Computed values

Formula; Symmetry; measured; Functional; Bulk modulus [GPa]
InGaS2; No. 160; -; PET-OMat-S+D3(BJ) (machine-learned potential); 31
Al3GaAs4; No. 221; -; DFT (PBE); 79
SrZnOS (strontium zinc oxysulfide); No. 63; -; DFT (PBEsol); 74
B1 columbium carbide; -; bulk modulus = 300 GPa (room-temperature experiment of Brown et al. 1966); DFT (r2SCAN); 312